Formula; Space group; Case; Method; Remark; Result; expt.
Mg2Zn3STe4; R3m; +1% biaxial strain in the (11-20) plane; HSE06; -; theoretical direct band gap 2.011 eV; -
K2GaBiO4; P2/m; -; HISS+SOC; -; theoretical direct band gap 3.423 eV; -
Rb4H4TeSSe2; Cm; -; HSE06; -; "theoretical direct band gap 3.617 eV; hole effective mass (harmonic mean over directions) 1.048 m₀"; -
Ag2InGaTe4; I-4; at p = 4 GPa; evGW@r2SCAN; -; theoretical direct band gap 1.418 eV; AgGa0.5In0.5Te2 (alloy, I-42d): band gap = 1.14 eV (film, optical absorption)
Ba2ZrTiO6; Fm-3m; -1.5% [111] uniaxial strain; PBEsol; -; theoretical direct band gap 2.322 eV; -
carbon dioxide; P42/mnm; at p = 6 GPa; LDA; -; theoretical direct band gap 6.839 eV; -
RbKCaSnO4; P2/m; (001) in-plane biaxial strain of -1.5%; HSE06; -; theoretical direct band gap 3.912 eV; -
Rb3BAs2; C2/c; at p = 3 GPa; MS0; -; theoretical direct band gap 2.153 eV; -
Cs2TaNbO6; R3m; -; HSE06; -; theoretical direct band gap 4.195 eV; -
ordered Ge0.25Si0.75; P3m1; -; HISS+SOC; -; theoretical direct band gap 1.670 eV; -
PbSiGe2; Pmm2; on the lattice of SnSiGe2; HISS; doubtful; theoretical direct band gap 0.348 eV; -
Ga3Al4P7; I-4m2; -; HSE06; -; theoretical direct band gap 2.319 eV; -
HfSTe; P63mc; -; HSE06; doubtful; theoretical direct band gap 1.136 eV; -
GaAl2P3; P3m1; (0001) in-plane biaxial strain of -2.4%; HSE06; -; theoretical direct band gap 3.347 eV; -
GaAl2N3; Cmc21; -; MGGAC; -; theoretical direct band gap 4.424 eV; GaAl2N3 (alloy, P63mc): band gap = 4.87 eV (film, optical transmittance and reflectance)
SnSH2; Cm; on the lattice of GeSH2; HSE06; -; theoretical direct band gap 2.998 eV; -
Ba2CdF6; P-3m1; -; r²SCAN; -; theoretical direct band gap 5.948 eV; -
ordered PbS0.8Te0.2; R-3m; -; HSE06; -; theoretical direct band gap 0.902 eV; -
La3O4Cl; P4/mmm; -; DD-PBE0+SOC; -; theoretical direct band gap 4.913 eV; -
MgZn2S3; I-4m2; sheared by +0.75% between the [001] and [110] axes; vdW-DF-cx; -; theoretical direct band gap 2.494 eV; -
Mg3SnSe4; I-42m; -; HSE06; -; theoretical direct band gap 2.380 eV; -
BaCdCO3F2; P63/m; -; TASK; -; theoretical direct band gap 5.701 eV; -
GaAl2PSb2; P3m1; (0001) in-plane biaxial strain of +3.6%; HSE06; -; theoretical direct band gap 0.227 eV; -
BeHgS2; Pmc21; -; r2SCANh; -; theoretical direct band gap 2.127 eV; -
rock-salt ZnS; Fm-3m; -; HSE06; -; theoretical direct band gap 3.450 eV; ZnS (sphalerite, F-43m): band gap = 3.67 eV
ordered Mg0.5Zn0.5O; P4/mmm; at p = 10 GPa; DD-r2SCANH; -; theoretical direct band gap 6.364 eV; Mg0.5Zn0.5O (alloy, P63mc): band gap = 4.5 eV (film)
tetragonal strontium hafnate; I4/mcm; -; LC-ωPBE; -; theoretical direct band gap 11.29 eV; SrHfO3 (Pnma): band gap = 6.1 eV (film, spectroscopic ellipsometry)
H2HgF4; C2/m; -; QSGW; -; theoretical direct band gap 7.998 eV; -
MgCd2O3; Immm; at the lattice parameters of MgZn2O3; HSE06; -; theoretical direct band gap 3.486 eV; -
KBeSb; P-6m2; -; HSEsol; -; theoretical direct band gap 1.728 eV; -
Zn6S2Te3Se; Cm; -; HSE06; -; "theoretical direct band gap 1.384 eV; hole effective mass (harmonic mean over directions) 0.282 m₀"; -
Cd3ZnS3Te; P3m1; -; r²SCAN; -; theoretical direct band gap 0.188 eV; -